First-principles data

Pb₄SnSe₂Te₃ (R-3m), +2.25% (0001) biaxial strain, out-of-plane dimension fixed by HSE → calculated minimum direct energy gap 0.885 eV, ΔE vs. the undeformed cell 9.661 meV atom⁻¹, average in-plane stress (σxx + σyy)/2 (tensile > 0) 2.094 GPa
Ti5Pt3Ni2Ge5 (C2), at 15 GPa by GW (G0W0 from r2SCAN) → calculated minimum direct energy gap 1.287 eV
C6H8N10O10 (P-1), -0.8% biaxial strain in the (010) plane by TASK → calculated minimum direct energy gap 3.003 eV
Sn₂Mg₂SeTe₃ (P3m1) by r2SCAN+rVV10 → calculated minimum direct energy gap 0.668 eV
RbKLiP (P2₁/m) by TPSSh → calculated minimum direct energy gap 1.682 eV
MgGeO3 (Pbca), -2.25% biaxial strain in the (001) plane by CAM-B3LYP → calculated minimum direct energy gap 8.467 eV, ΔE vs. the undeformed cell 8.556 meV atom⁻¹, average in-plane stress (σxx + σyy)/2 (tensile > 0) -5.521 GPa [experiment: unstrained MgGeO3 (Pbca): optical gap 5.68 eV (polycrystal, 295 K, diffuse reflectance)]
InGa₂Al₃As₆ (P3m1), in the InGa₂Al₃P₆ lattice by LDA → calculated minimum direct energy gap 0.684 eV
NaClF (I4/mmm), -0.8% (110) biaxial strain by SCAN0 → calculated minimum direct energy gap 4.845 eV
NaAg₃HfO₄ (P-43m) by SOGGA11 → calculated minimum direct energy gap 0.883 eV
Cs₄Ge₂Cl₄IBr₃ (Amm2) by rSCAN → calculated minimum direct energy gap 1.870 eV
Sr₁₂Si₃GeO₄ (Pm), -3% [001] uniaxial strain by HSE → calculated minimum direct energy gap 0.704 eV
In₄GaPAs₄ (Imm2) by r²SCAN → calculated minimum direct energy gap 0.252 eV
cadmium cyanamide (I-42d), in the ZnCN₂ lattice by HSE06@PBE → calculated minimum direct energy gap 3.725 eV
C₁₀H₁₆N₂O₂ (P-1), at a pressure of 0.5 GPa by GW (G0W0 from PBEsol) → calculated minimum direct energy gap 5.254 eV
SbAsTe₃ (C2/m) by HSE06+D3(BJ) → calculated minimum direct energy gap 0.629 eV
CuCPS (R3m) by HSE → calculated minimum direct energy gap 2.827 eV